Simulation summary

Crystal	Symmetry	System	Method	Remark	Result	expt.
Ta₂Ru₄NiPt	No. 123	-	GGA-PBEsol	-	heat of formation -0.35 eV atom⁻¹	-
Sr₂MnWO₆	No. 14	-	GGA-PBEsol	not the ground state	bulk modulus B0 119 GPa	-
SrCoSb	P63/mmc	-	GGA-PBEsol	doubtful	near-Fermi-level density of states (DOS, window half-width ≈ 0.2 eV) 1.102 states/eV per atom	-
NbV₄Rh₅	No. 123	ε_[100] = +1.2%, uniaxial	optPBE-vdW	-	near-Fermi-level density of states (DOS, window half-width ≈ 0.2 eV) 1.112 states/eV per atom	-
Bi3InS2Te4	R3m	-	r²SCAN	-	computed lowest direct bandgap 0.580 eV	-
CuAl₃As₂S₂	No. 115	same cell size and shape as CuAl₃As₂Se₂	r²SCAN	-	⟨dNN⟩ 2.418 Å; avg. NN distance at the S site (4 neighbors) 2.390 Å	-
NiZn	No. 221	same cell size and shape as NiNb	HISS	-	total magnetic moment per atom 0.23 μB/atom	-
Ta₅Mo	No. 65	at 16 GPa	HSE	-	near-Fermi-level density of states (DOS, window half-width ≈ 0.2 eV) 0.795 states/eV per atom	-
W4CuAgGa2	Pm	-	r²SCAN	-	lattice parameter along the a axis 4.381 Å; b-axis lattice constant 3.175 Å; unit-cell edge length c 8.905 Å; density ρ 14.03 g/cm^3; ⟨dNN⟩ 2.657 Å; lattice angle β of the conventional cell 91.61 °	-
In₂Ga₃AlAs₆	No. 21	biaxially strained by +1.5% in the (001) plane	GGA-PBEsol	-	E(ε) − E(0) 3.085 meV per atom; mean in-plane stress σ∥ (positive = tensile) 1.368 GPa	-
ZrRh₄Au₄	No. 139	-	PET-OMat-S (machine-learned potential)	-	lowest optical phonon frequency at Γ (imaginary shown as negative) 84.81 cm-1	-
HfTi₂VO₈	No. 21	biaxially strained by +1.6% in the (100) plane	DFT-LDA	-	computed band gap Eg 0.00 eV	-
TaTiSi	No. 129	same cell size and shape as ZrTiSi	HISS	-	near-Fermi-level density of states (DOS, window half-width ≈ 0.2 eV) 0.450 states/eV per atom	-
Sn₂Cd₆Se₆TeS	No. 44	-	PET-OMat-S (machine-learned potential)	without LO-TO splitting	highest phonon wavenumber at q = 0 (without LO–TO splitting) 173 cm-1	-
SrNi2Si2	I4/mmm	-	DFT-LDA	doubtful: it includes the strain energy of another functional's geometry	heat of formation -0.62 eV atom⁻¹	-
ZnSnO₃	No. 127	-	TASK	-	strong-absorption onset (α = 10 μm⁻¹) 4.232 eV; R at 589 nm 11.03 %; real refractive index (589 nm) 1.995; extinction coefficient at 589 nm 0.000; real refractive index (193 nm) 2.136; extinction coefficient at 193 nm 0.533	-
VRuCoGa	No. 216	-	N12	-	total magnetic moment per atom 0.25 μB/atom	VRuCoGa (alloy, Pm-3m): saturation moment per atom = 0.21 μB (5 K, VSM magnetisation isotherm up to 40 kOe)
MgScBi	P4/nmm	-	PET-OMat-S (machine-learned potential)	-	heat of formation -0.37 eV atom⁻¹	-
CuGe2As3	Imm2	-	DFT-LDA	doubtful: it includes the strain energy of another functional's geometry	heat of formation 0.00 eV atom⁻¹	-
Ba₃Mn₂FeO₉	No. 156	biaxially strained by +1.5% in the (0001) plane	r²SCAN+rVV10	-	computed band gap Eg 0.00 eV	-
Pb₂Cd₃SnSe₆	No. 156	-	GGA-PBEsol	-	R at 589 nm 53.44 %; real refractive index (589 nm) 4.890; extinction coefficient at 589 nm 2.705; real refractive index (193 nm) 1.233; extinction coefficient at 193 nm 1.552	-
C₆H₁₄N₄O₄S₂	No. 2	at 2 GPa	HSE06+D3	-	computed lowest direct bandgap 3.652 eV	-
CuCNTe	No. 186	-	r²SCAN	-	heat of formation 0.30 eV atom⁻¹	-
rhombohedral BiFeO3	R3c	+3.6% shear strain between [1-100] and [11-20]	r²SCAN	-	largest on-site spin moment 3.878 μ_B; E(ε) − E(0) 2.572 meV per atom; shearing stress 1.839 GPa	unstrained BiFeO3 (perovskite, R3c): ordered moment = 3.7 μB (for Fe, neutron diffraction)